{"compound": "MgCd2STe2", "space_group": "C2", "method": "r2SCAN0", "remark": "doubtful", "calculated smallest direct gap [eV]": 2.159}
{"compound": "ZnAl2O4 spinel", "system": "uniaxially strained by -0.75% along [110]", "method": "r²SCAN", "energy relative to the unstrained cell [meV/atom]": 0.494, "uniaxial stress, positive in tension [GPa]": -2.243}
{"compound": "CaPdCuP2 (calcium palladium copper phosphide)", "space_group": "I-4m2", "method": "PET-OMat-S (machine-learned potential)", "bulk modulus [GPa]": 99}
{"compound": "BaO4 (barium oxide)", "space_group": "P2/m", "system": "at the lattice parameters of CaO4", "method": "LDA", "lowest optical phonon at the zone centre (negative if imaginary) [cm⁻¹]": -255.0}
{"compound": "BaCa2SiO5", "space_group": "P-42m", "method": "MACE-MPA-0 (machine-learned potential)", "energy of formation [eV/atom]": -2.98}
{"compound": "RuCo2Ga intermetallic", "space_group": "Fm-3m", "method": "WC", "density of states within about 0.2 eV of the Fermi level [states/eV per atom]": 0.740, "mean Fermi velocity [10⁵ m/s]": 3.227, "spin polarisation near the Fermi level [%]": -24.31, "largest spin moment on one atom [μB]": 1.490}
{"compound": "CaBiSe3 (calcium bismuth selenide)", "space_group": "C2/m", "method": "LDA", "calculated band gap [eV]": 1.16}
{"compound": "BaPdAgZn", "space_group": "R3m", "method": "MACE-MPA-0 (machine-learned potential)", "remark": "without LO-TO splitting", "top optical phonon [cm-1]": 148}
{"compound": "NiSnF6 (nickel tin fluoride)", "space_group": "R-3", "system": "external pressure of 10 GPa", "method": "MS-PBEl", "largest spin moment on one atom [μB]": 1.764}
{"compound": "Sn2Zn2Se3Te", "space_group": "Cm", "method": "r²SCAN", "hole mass (harmonic mean over directions) [m_e]": 0.682}
{"compound": "wolframite-type MgWO4", "method": "GGA-PBEsol", "lowest optical phonon at the zone centre (negative if imaginary) [cm⁻¹]": 97.06, "mean electronic relative permittivity": 4.416, "long-wavelength refractive index (mean over directions)": 2.101, "lab value": "refractive index 2.2027 (at 633 nm, greatest principal value, prism coupler)"}
{"compound": "In5GaP6", "space_group": "P3m1", "method": "GGA-PBEsol", "bulk modulus [GPa]": 68}